Computed values

InCo₂Sb (#4), uniaxially strained by +0.75% along [001] | r²SCAN | volume 15.4 Å³/atom
CsKCl2 (R-3m), at 4 GPa | r²SCAN | volume 31.0 Å³/atom
NaAs (#123) | BLYP | volume 22.1 Å³/atom
LaLuO3 (P3m1), +2% uniaxial strain along [0001] | SevenNet-l3i5 (machine-learned potential) | volume 14.9 Å³/atom
K2LiScCl6 (Fm-3m) | PET-OMat-S (machine-learned potential) | volume 25.9 Å³/atom
anatase TiO2 (I41/amd) | PBE | volume 11.7 Å³/atom; vs experimental value: volume = 11.17 Å³/atom (diffraction)
Nb₃Hf₃C₅ (#8) | PBE | volume 12.9 Å³/atom
Sn₂Mo₂S₅Se₃ (#8) | LDA | volume 21.2 Å³/atom
scandium aluminate (ScAlO₃) (#160) | PBE | volume 10.6 Å³/atom; vs experimental value: ScAlO3 (Pnma): volume = 9.30 Å³/atom (diffraction)
hafnium oxide (HfO₂) (#137), (001) in-plane biaxial strain of +3% | PET-MAD-S 1.6 (machine-learned potential) | volume 11.7 Å³/atom; vs experimental value: unstrained HfO2 (P21/c): volume = 11.53 Å³/atom (diffraction)
GaNi₂Nd (#62) | PBE | volume 17.1 Å³/atom
CaSr₂O₃ (#164) | rigid-ion Morse (force field) | volume 15.8 Å³/atom
hexagonal close-packed ruthenium, at p = 6 GPa | WC | volume 13.2 Å³/atom; vs experimental value: Ru (P63/mmc) at ambient pressure: volume = 13.57 Å³/atom (diffraction)
Ta2SiGe (Pmmm) | PET-MAD-S 1.6 (machine-learned potential) | volume 16.2 Å³/atom
wurtzite CdS (P63mc), at 4 GPa | PBE | volume 24.4 Å³/atom; vs experimental value: CdS (P63mc) at ambient pressure: volume = 25.12 Å³/atom (diffraction)
K2SrH2Br2 (P4/mmm), at 2 GPa | PBE+D3 | volume 28.3 Å³/atom
MgGeN2 (R3m) | r²SCAN | volume 11.9 Å³/atom
antiperovskite Na₃OCl | PBE | volume 19.0 Å³/atom; vs experimental value: volume = 18.18 Å³/atom (diffraction)
SiSn (P63mc) | PET-MAD-S 1.6 (machine-learned potential) | volume 27.4 Å³/atom
ordered GaP₀.₇₅As₀.₂₅ (#115) | SevenNet-l3i5 (machine-learned potential) | volume 21.5 Å³/atom
AlPr₃C (#221) | SevenNet-l3i5 (machine-learned potential) | volume 27.3 Å³/atom
lead sulfide (PbS) (#194) | PBEsol | volume 26.1 Å³/atom; vs experimental value: PbS (Fm-3m): volume = 26.15 Å³/atom (diffraction)
GaSc₄In₂N₇ (#44) | PBE | volume 11.8 Å³/atom
GaAlP2 (P-4m2), at 3 GPa | LDA | volume 19.3 Å³/atom